First-principles data

Zr2InC MAX phase, -2% uniaxial strain along [0001]
functional: r²SCAN
DOS within ~0.2 eV of EF: 0.277 states/eV per atom

Cs2NaInCl6 [Fm-3m]
functional: r²SCAN
Hill-averaged Poisson ratio: 0.257
polycrystalline longitudinal sound velocity: 3.460 km/s
vt (polycrystal): 1.980 km/s
Debye temperature derived from elastic moduli: 212.1 K

HfTi4Se10 [#164], at 4.5 GPa
functional: PBE+D3(BJ)
DOS within ~0.4 eV of EF: 0.300 states/eV per atom

AuCu2Sn [#187]
functional: LDA
DOS within ~0.2 eV of EF: 0.413 states/eV per atom
average Fermi velocity: 9.767 10⁵ m/s

monoclinic Ba2BiTaO6
functional: PBEsol
calculated band gap: 2.42 eV
measured: Ba2BiTaO6 (R-3): band gap 3.2 eV (film, 40 nm, optical absorption)

Pb2FeNbO6 [P4/mmm]
functional: PBEsol
magnetization M: 0.33 μ_B/atom

MnFeNi [#156]
functional: RPBE
calculated band gap: 0.00 eV

TiSiC2 [R3m]
functional: r²SCAN
cell volume per atom: 11.7 Å^3/atom

ScAl5N6 [R3]
functional: PBEsol
electron effective mass m*: 0.81 m0

cubic perovskite KTO, -2% biaxial strain in the (001) plane
functional: PBE
calculated band gap: 2.15 eV
measured: unstrained KTaO3 (Pm-3m): band gap 3.6 eV (powder, diffuse reflectance absorption spectroscopy)

Ga6AlN7 [#12]
functional: PBE
cell length a: 9.488 Å
length of lattice vector b: 4.239 Å
c: 6.709 Å
density ρ: 6.755 g/cm³
⟨dNN⟩: 2.099 Å
β angle of the conventional unit cell: 98.12 deg

Sb4Se3Te3 [#6], -2% uniaxial strain along [100]
functional: PBE+D3(BJ)
cell volume per atom: 29.1 Å^3/atom